First-principles data

intermetallic Ag<sub>2</sub>In (space group P6<sub>3</sub>/mmc, #194)
functional: DFT (LDA)
DOS near E<sub>F</sub> (about ±0.2 eV): 0.262 states/eV per atom

S (space group P3121), at 1.5 GPa
functional: PBE+D3(BJ)
lowest zone-center optical phonon frequency (negative if imaginary): 168.2 cm⁻¹

Ag2CoBi (space group Fm-3m)
functional: DFT-PBE
E<sub>f</sub>: 0.54 eV/atom

germanium monosulfide (GeS) (space group F-43m, #216), external pressure of 2 GPa
functional: DFT-PBE
remark: doubtful: it includes the strain energy of another functional's geometry
enthalpy relative to the rock-salt phase: 346.8 meV/atom

AlBP<sub>2</sub> (space group P1, #1), Cm ordering
functional: PET-OMat-S (machine-learned potential)
energy per atom referenced to the P3m1 atomic arrangement: -47.31 meV/atom

aluminum antimonide (AlSb)
functional: DFT (LDA)
Poisson's ratio ν<sub>H</sub> in the Hill approximation: 0.275
Vickers hardness (empirical model): 4.478 GPa
polycrystalline longitudinal elastic wave velocity v<sub>l</sub>: 4.724 km/s
polycrystalline transverse sound velocity: 2.630 km/s
Debye characteristic temperature from elastic data: 284.4 K
experiment: Poisson's ratio = 0.26 (polycrystal, 298 K), Knoop hardness = 4 GPa, longitudinal speed of sound = 4.85 km/s (298 K), transverse speed of sound = 2.84 km/s, Debye temperature = 292 K

L12 PdCu<sub>3</sub> (space group Pm-3m, #221)
functional: DFT-PBEsol
DOS near E<sub>F</sub> (about ±0.2 eV): 0.366 states/eV per atom
Hill shear modulus: 58.26 GPa
VRH-averaged elastic modulus E: 157.4 GPa
c<sub>11</sub>: 217.6 GPa
c<sub>12</sub>: 154.9 GPa
c<sub>44</sub>: 88.07 GPa

magnesium germanium nitride (MgGeN<sub>2</sub>) (space group P3m1, #156), -2.25% (0001) biaxial strain
functional: MS2
average volume per atom: 11.6 A^3/atom

TiHf<sub>2</sub>SiO<sub>8</sub> (space group I-4m2, #119)
functional: PBE+U
calculated energy band gap: 3.91 eV

InGaSSe (space group R3m)
functional: PBE+D3(BJ)
lowest zone-center optical phonon frequency (negative if imaginary): 50.98 cm⁻¹

ZrFe6Ge6 (space group P6/mmm), +2.4% biaxial strain in the (11-20) plane
functional: DFT-r2SCAN
average volume per atom: 14.5 A^3/atom
experiment: unstrained ZrFe6Ge6 (P6/mmm): volume = 13.59 Å³/atom (diffraction)

Ga<sub>8</sub>Te<sub>2</sub>Se<sub>5</sub>S, two-dimensional crystal
functional: HSE06@PBE
remark: doubtful
conduction band minimum below the vacuum level: 3.49 eV

K2NiF4-type dicalcium silicate (space group I4/mmm, #139)
functional: GW (G0W0 from PBE)
calculated energy band gap: 6.79 eV

wurtzite aluminum phosphide (space group P6<sub>3</sub>mc, #186), -1.2% (11-20) biaxial strain
functional: GW (G0W0 from LDA)
calculated minimum direct band gap: 3.130 eV
experiment: unstrained AlP (F-43m): smallest direct gap = 3.6 eV (298 K)

intermetallic CoPt<sub>2</sub>Ni (space group Cm, #8)
functional: optB88-vdW
average volume per atom: 13.5 A^3/atom

magnesium telluride (MgTe) (space group Fm-3m, #225), P3121 before optimization
functional: PBE+D3
Hill shear modulus: 34.06 GPa
VRH-averaged elastic modulus E: 83.37 GPa
energy relative to the rock-salt phase: 2.00 meV/atom